PdNb2S3Se3 in Cm | vdW-DF2 | volume: 23.5 Å³/atom
Lu2Pd2Pb in P4/mbm, No. 127 | WC | volume: 20.9 Å³/atom [experimental value: volume 21.07 Å³/atom (diffraction)]
Ti2IrNiSi2 in Pmn21, -3% biaxial strain in the (100) plane | r2SCAN | volume: 13.4 Å³/atom
YCo3Pd2 in P6322, No. 182 | PBE | volume: 15.2 Å³/atom
Rh in Fm-3m, at 5 GPa | PBEsol | volume: 13.3 Å³/atom [experimental value: Rh (Fm-3m) at ambient pressure: volume 13.75 Å³/atom (diffraction)]
SnGeO4 in Pnc2, No. 30 | PBEsol | volume: 10.6 Å³/atom
FeRhPd2 in Fm-3m, No. 225 | PBEsol | volume: 14.0 Å³/atom
Sc2TiFeO6 in Amm2, No. 38 | PBE | volume: 16.8 Å³/atom
TaNbMo2 in P2/m, No. 10, +1.2% [100] uniaxial strain | PBEsol | volume: 16.4 Å³/atom
Hf3ZrNb2N6 in P3m1, No. 156, -2% (0001) biaxial strain | PET-MAD-S 1.6 (machine-learned potential) | volume: 11.3 Å³/atom
BaAl2TiO6 in R32, No. 155 | MACE-MPA-0 (machine-learned potential) | volume: 11.2 Å³/atom
HfWO5 in I4mm, No. 107, under an applied pressure of 2.5 GPa | PET-OMAD-S (machine-learned potential) | volume: 18.8 Å³/atom
rhombohedral Sb in R-3m, at 6 GPa | PBEsol (remark: doubtful) | volume: 26.4 Å³/atom [experimental value: Sb (R-3m) at ambient pressure: volume 30.14 Å³/atom (diffraction)]
Mo3ReS8 in P-6m2, No. 187 | PBE+D3(BJ) | volume: 17.1 Å³/atom
BaSrZr2O6 in Pmm2, No. 25 | PBEsol | volume: 14.4 Å³/atom
rock-salt LaAs in Fm-3m | MACE-MPA-0 (machine-learned potential) | volume: 29.8 Å³/atom [experimental value: volume 29.09 Å³/atom (diffraction)]